DFT results

The (30-1) surface of Sc2Nb2N5H (C2) was studied in r2SCAN meta-GGA, where its electron work function equals 2.61 eV.

GaScCaSiO₆ (110) (P2₁/c, No. 14) was studied in r2SCAN meta-GGA, where its ionization energy equals 6.90 eV.

2H-VSe2 (P63/mmc) was studied in rev-vdW-DF2 (remark: the magnetic order is undecided), where its highest magnetic moment on any atom equals 0.80 μ_B, its μ0M equals 0.17 T, its magnitude of the spin polarisation of the Fermi-level density of states equals 39 % and its lowest energy among non-FM spin configurations, referenced to FM equals 1 meV per magnetic atom.

AlTe (201̄) (C2/m, No. 12) was studied in r²SCAN+rVV10, where its ionization energy equals 5.21 eV.

CsC₈Te (P1̄, No. 2) was studied in r²SCAN+rVV10, where its bulk modulus B equals 69 GPa.

Within HSE06 hybrid DFT, Mg₆B₁₄O₃₀S (F23, No. 196) is found to have a calculated smallest direct gap of 6.62 eV.

AlCuPt₄ (C2/m, No. 12) was studied in r2SCAN meta-GGA, where its magnetic moment equals 0.00 μB per atom.

Within r²SCAN+rVV10, Mg₃GeTe (Pmm2, No. 25) is found to have a volume of 26.4 Å3/atom.

Ag₃₅Sr (0001) (P6̄m2, No. 187) was studied in r2SCAN meta-GGA, where its surface formation energy equals 0.76 J/m^2.

Within r2SCAN meta-GGA, LiMn2Si2Te6 (R3) is found to have a formation energy from the elements of -0.41 eV atom⁻¹.

SrGe (P2₁/c, No. 14) was studied in r2SCAN meta-GGA, where its volume equals 28.4 Å3/atom. As measured, SrGe (Cmcm) has a volume of 28.46 Å³/atom (diffraction).

Within DD-RSH-CAM with spin-orbit coupling, BiCaKF₆ (Cmcm, No. 63) is found to have a calculated excess of the smallest direct bandgap over the fundamental bandgap at the DD-RSH-CAM level of 0.00 eV.

Within r2SCAN meta-GGA, cubic Sc2O3 (Ia-3) is found to have a magnetic moment of 0.00 μB per atom.

Within r2SCAN meta-GGA, Al₃InNi₁₄Co₂₆NdLiB₁₂ (R3m, No. 160) is found to have a shear modulus of 100 GPa and a modulus of elasticity in tension of 260 GPa.

Y₂BaGeO₃N₂ (Fmmm, No. 69) was studied in PBE0, where its volume equals 13.7 Å3/atom.

RhZrSb (101) (Pnma, No. 62) was studied in r2SCAN meta-GGA, where its electron work function equals 3.86 eV.